{"formula": "orthorhombic As4 In7 N2 P1", "sg": "Imm2", "case": "neutral vacancy on the In sublattice (site 5 of 7), 28-atom cell", "xc": "r²SCANh", "remark": "doubtful: a missing or small moment may come from starting with too little spin, or none", "net spin magnetization integrated over the cell [μ_B]": 0.000, "maximum local spin moment [μ_B]": 0.000}
{"formula": "Nb2CrFe3", "sg": "R-3m", "xc": "optB88-vdW", "N(E) within ~0.4 eV of EF [states/eV per atom]": 1.338}
{"formula": "(1 0 1) tetragonal Mg2 Pd1 surface", "sg": "I4/mcm", "case": "4.2 Å film", "xc": "hybrid DFT (HSE06)", "remark": "doubtful: it includes the strain energy of another functional's geometry", "specific surface energy [J m⁻²]": 0.97}
{"formula": "orthorhombic O7 Ta1 Y3", "sg": "Cmcm", "case": "Hf at the Y position (8-fold site), 1 in 12", "xc": "MS1", "net spin magnetization integrated over the cell [μ_B]": 1, "maximum local spin moment [μ_B]": 0.528}
{"formula": "rhombohedral Cd1 Ga1 Sb1 Te1", "sg": "R3m", "xc": "DFT (r2SCAN)", "length of lattice vector a [angstrom]": 4.445, "c lattice constant [angstrom]": 22.34}
{"formula": "(1 0 0) tetragonal Gd1 Ge2 Pt2 surface", "sg": "P4/nmm", "case": "4.3 Å film", "xc": "DFT (PBEsol)", "electron spin polarization in an energy window around EF [%]": -18.41, "maximum local spin moment [μ_B]": 6.899}
{"formula": "trigonal P2 Sr1 Zn2", "sg": "P-3m1", "observed": "band gap 1.7 eV (powder, diffuse reflectance)", "xc": "hybrid DFT (HSE06)", "calculated largest Eg near the Fermi energy [eV]": 1.478, "calculated gap between the highest occupied and lowest unoccupied levels [eV]": 1.478}
{"formula": "trigonal Al3 Ir2 Rh1 Zr3", "sg": "P31m", "xc": "hybrid DFT (HSE06)", "N(E) within ~0.4 eV of EF [states/eV per atom]": 0.449}
{"formula": "(1 1 0) cubic Hf1 Ir1 Mn1 Rh1 surface", "sg": "F-43m", "case": "8.9 Å film", "xc": "DFT (PBEsol)", "nearest-neighbor distance averaged over all atoms [angstrom]": 2.643, "z_max − z_min of the slab's atomic positions [angstrom]": 6.797, "closest atom–atom distance [angstrom]": 2.581}
{"formula": "orthorhombic Co4 Fe3", "sg": "Fmmm", "xc": "PBEsol+DMFT", "largest long-lived d-shell local moment in the paramagnetic state [μ_B]": 1.956, "max. instantaneous d moment [μ_B]": 2.482}
{"formula": "rhombohedral C2 Mn1 O6", "sg": "R-3", "xc": "HISS", "calculated E_gap [eV]": 3.89}
{"formula": "monoclinic B2 Cu1 O5 Ra1", "sg": "C2", "case": "Au at the Cu position, 1 in 6", "xc": "DFT (r2SCAN)", "maximum local spin moment [μ_B]": 0.680}
{"formula": "rhombohedral Al1 As3 Ga3 Sb1", "sg": "R3m", "xc": "hybrid DFT (HSE06)", "calculated largest Eg near the Fermi energy [eV]": 0.412, "calculated gap between the highest occupied and lowest unoccupied levels [eV]": 0.412}
{"formula": "trigonal Ga6 N1 Ta10", "sg": "P-31m", "case": "Cd at the Ga position, 1 in 12", "xc": "DFT (r2SCAN)", "length of lattice vector a [angstrom]": 7.710, "c lattice constant [angstrom]": 5.244, "average distance from the dopant site to its 12 nearest neighbors [angstrom]": 2.891, "change in average atomic volume [%]": 1.018}
{"formula": "BaMnF4", "sg": "Cmc21", "case": "(010) surface, 7.5 Å film", "xc": "SevenNet-0 (machine-learned potential)", "remark": "not the ground state", "specific surface energy [J m⁻²]": 0.32}
{"formula": "tetragonal Cu2 Ni1 Te4 Zn1", "sg": "I-42m", "case": "Ag at the Cu position, 1 in 8", "xc": "DFT (PBEsol)", "N(E) within ~0.4 eV of EF [states/eV per atom]": 0.679}